Calculated properties

- Al4NPAs2 [P-4m2]: HSE12s computed min. direct gap 1.403 eV
- Ti2FePdBi2 [I-42d], at 2.5 GPa: BLYP computed min. direct gap 0.806 eV
- tetragonal GaAlSe2 [I4/mcm]: MN12-SX computed min. direct gap 1.289 eV
- orthorhombic MgCd3O4 [Pmmm], under biaxial strain of +3% in the (001) plane: HSE12s computed min. direct gap 1.524 eV
- trigonal Cd2Pb2Se3Te [P3m1], keeping the Cd2Hg2Se3Te lattice: PBE0 computed min. direct gap 2.698 eV, median photon energy hν for optical transitions 5.775 eV
- trigonal TiSn3SSe7 [P3m1]: HSE06+D3 computed min. direct gap 0.965 eV
- triclinic C3H5NTe2 [P-1], at 1 GPa: GW (G0W0 from HSE06) computed min. direct gap 3.828 eV
- monoclinic Cu2ZnIn2Se5 [Cm], keeping the Cu2CdIn2Se5 lattice: r2SCAN0 computed min. direct gap 1.437 eV
- orthorhombic HfSi3C4 [Amm2]: sX-LDA computed min. direct gap 2.208 eV, hole effective mass (harmonic mean over directions) 1.273 m₀
- trigonal Sn2TiS2Se4 [P3m1]: HSE06+D3 computed min. direct gap 0.876 eV
- PbHg2ZnTe4 [I-4]: DFT-LDA computed min. direct gap 1.019 eV
- SrTaF7 [P21/m]: r2SCAN0 computed min. direct gap 8.991 eV
- monoclinic SnGe3O8 [C2/m], uniaxial [100] strain of +2%: DFT-LDA computed min. direct gap 1.198 eV
- rhombohedral bismuth ferrite [R3c]: LC-ωPBE computed min. direct gap 8.568 eV, max. atomic spin moment m_s 4.081 μ_B [lab value: ordered moment = 3.9 μB (for Fe, give or take 0.2, including the spin that spreads onto neighbouring oxygen, at 5 K, by inelastic neutron scattering, on a single crystal)]
- orthorhombic HfGeSeTe3 [Cmc21], at 6 GPa: HSE06+D3(BJ) computed min. direct gap 0.538 eV
- tetragonal AlHfTaO6 [P42nm]: DD-r2SCANH computed min. direct gap 5.154 eV